First-principles data

GGA-PBEsol predicts that BaNiSe2 (R-3m, no. 166) has a maximum spin magnetic moment on a single atom of 1.112 Bohr magnetons. GGA-PBEsol predicts that the Sc_Ti defect in layered perovskite strontium orthotitanate (1 in 5) (remark: doubtful: the moment doesn't fit the electron count, so bands are partly filled on this k-mesh) has a computed largest eigenvalue gap in the neighborhood of the Fermi level of 2.322 eV and a computed gap between the highest occupied and lowest unoccupied levels of 0.000 eV. As measured, undoped Sr2TiO4 (I4/mmm) has a band gap of 3.25 eV (powder, photoelectrochemical photocurrent spectrum). GGA-PBE gives TiCoSi(001) surface (Pnma, no. 62) (6.9 Å film) a surface formation energy of 2.7 J m-2. DFT-LDA gives a 2D sheet of ordered MoSe0.25S0.75Te (remark: doubtful) an ionization potential (IP) of 6.1 eV. GGA-PBE gives MoReS2Te2(110) surface (Imm2, no. 44) (10.2 Å film) an ionization potential (IP) of 4.6 eV. HSEsol predicts that Sb substituting for Ti in SnTi2O6 (C2) (1 in 8) has a computed largest eigenvalue gap in the neighborhood of the Fermi level of 3.002 eV, a computed gap between the highest occupied and lowest unoccupied levels of 1.187 eV, a total magnetic moment per cell of 1 Bohr magnetons and a maximum spin magnetic moment on a single atom of 0.161 Bohr magnetons. PBE0@PBE predicts that WMoSe2Te2 (Pm) has a computed energy band gap of 2.0 eV. GGA-PBEsol gives ordered Hg0.5Zn0.5S (P3m1, no. 156) a computed direct band gap of 0.386 eV. GGA-PBEsol predicts that the Cd_i^{×} defect in inverse spinel cadmium stannate (Imma, no. 74) (28-atom cell) has a maximum host-atom displacement of 2.007 Å. CHGNet 0.3.0+D3(BJ) (machine-learned potential) predicts that Cs2PdI6(100) surface (I4/mmm, no. 139) (13.3 Å film) has a surface formation energy of 0.2 J m-2. rev-vdW-DF2 gives a (110) surface slab of IrAl (about 11 Å thick, with Pt for the outermost Al) a computed energy band gap of 0.0 eV. GGA-PBEsol predicts that Ru4Co3 (R-3m) has a cell length a of 2.598 Å, a unit-cell parameter c of 43.63 Å, a ρ_calc of 11.35 g/cm3, a ⟨dNN⟩ of 2.548 Å and a closest atom–atom distance of 2.545 Å. AM05 predicts that MgZn4CdO6 (P3m1, no. 156) has an effective mass of electrons of 0.16 mₑ. GGA-PBEsol gives ilmenite nickel titanate(0001) surface (9.0 Å film) a maximum spin magnetic moment on a single atom of 1.447 Bohr magnetons. rev-vdW-DF2 gives a 2D sheet of ordered Ta0.5Nb0.5WS4 a work function φ of 6.0 eV. GGA-PBEsol gives the V_O^{×} defect (site 5 of 5) in La4Y2O9 (P-1, no. 2) (30-atom cell, from the pure elements) an E_form of 6.0 eV. GGA-PBE predicts that AuAgHg2 (Pmm2) (under -1.5% of biaxial strain in the (001) plane (on the ordered crystal's own axes)) has an electronic density of states near the Fermi level (within about 0.4 eV) of 0.300 states/eV per atom. SevenNet-l3i5+D3(BJ) (machine-learned potential) gives the V_Ta^{×} defect in TaNb2N3 (R32, no. 155) (under -1% of biaxial strain in the (0001) plane, 24-atom cell, from the pure elements) an E_form of 4.2 eV. MACE-MPA-0+D3(BJ) (machine-learned potential) predicts that the Al_S^{×} defect in ordered AlSe0.5S0.5 (R3m, no. 160) (28-atom cell, from the pure elements) has an E_form of 3.7 eV. GGA-PBE predicts that Sc3In2GaN6 (C2/m, no. 12) has an E_f of -0.8 eV atom⁻¹. r2SCAN+rVV10 predicts that ordered Sc0.8In0.2N(001) surface (I4/m, no. 87) (6.8 Å film) has a computed direct band gap of 1.577 eV. SevenNet-0 (machine-learned potential) gives the V_Te^{×} defect in wurtzite zinc telluride (P6_3mc, no. 186) (under +1% of biaxial strain in the (0001) plane, 36-atom cell, Zn-rich) an E_form of 1.7 eV. GGA-PBEsol predicts that the V_Ni^{×} defect in γ-nickel (27-atom cell, from the pure elements) has an E_form of 1.7 eV. In experiments on Ni (Fm-3m), the vacancy formation energy is 1.65 eV (monovacancy, trapping model analysis, positron annihilation). revTPSS predicts that the Cd_Ga defect (next to 1 As and 3 Sb) in InGa2SbAs2 (P3m1, no. 156) (12.5% Cd) has an electronic density of states near the Fermi level (within about 0.4 eV) of 0.117 states/eV per atom. rev-vdW-DF2 gives PbSnO2 (Pmma, no. 51) a computed energy band gap of 0.6 eV. GGA-PBE predicts that GaAlO3 (R-3, no. 148) has a cell length a of 4.932 Å, a unit-cell parameter c of 13.41 Å, a ρ_calc of 5.104 g/cm3, a ⟨dNN⟩ of 1.899 Å and a mean bond length at the Al site for 6-fold coordination of 1.933 Å. DFT-LDA predicts that Si4GeC3 (P-43m, no. 215) has an enthalpy of mixing ΔH_mix from the F-43m end members SiC and SiGe of 391.4 meV/atom. MACE-MPA-0+D3(BJ) (machine-learned potential) gives MgSn5O6 (Pmm2, no. 25) an E_f of -1.6 eV atom⁻¹. GGA-PBE predicts that the B_Ge defect in ordered Ge0.5Si0.5S2 (I-4, no. 82) (1 in 5) (remark: doubtful) has a total magnetic moment per cell of 1 Bohr magnetons. GGA-PBE gives TaPbSe2 (P-6m2) an electronic density of states near the Fermi level (within about 0.2 eV) of 0.440 states/eV per atom and a mean magnitude of the group velocity on the Fermi surface of 4.960 10⁵ m/s. GGA-PBE predicts that alpha-cristobalite silica (P4_12_12, no. 92) has an average electronic part of the relative permittivity of 2.220, a direction-averaged n(0) of 1.490 and an extraordinary minus ordinary refractive index of -0.003. Experimentally, it has an electronic permittivity of 2.2 (along c), a refractive index of 1.49 (cristobalite, at 589 nm, single listed index) and a size of the birefringence of 0.003 (α-cristobalite, at 589 nm, approximate value). HSE predicts that TiGe3O8 (P3m1, no. 156) has a computed energy band gap of 5.1 eV.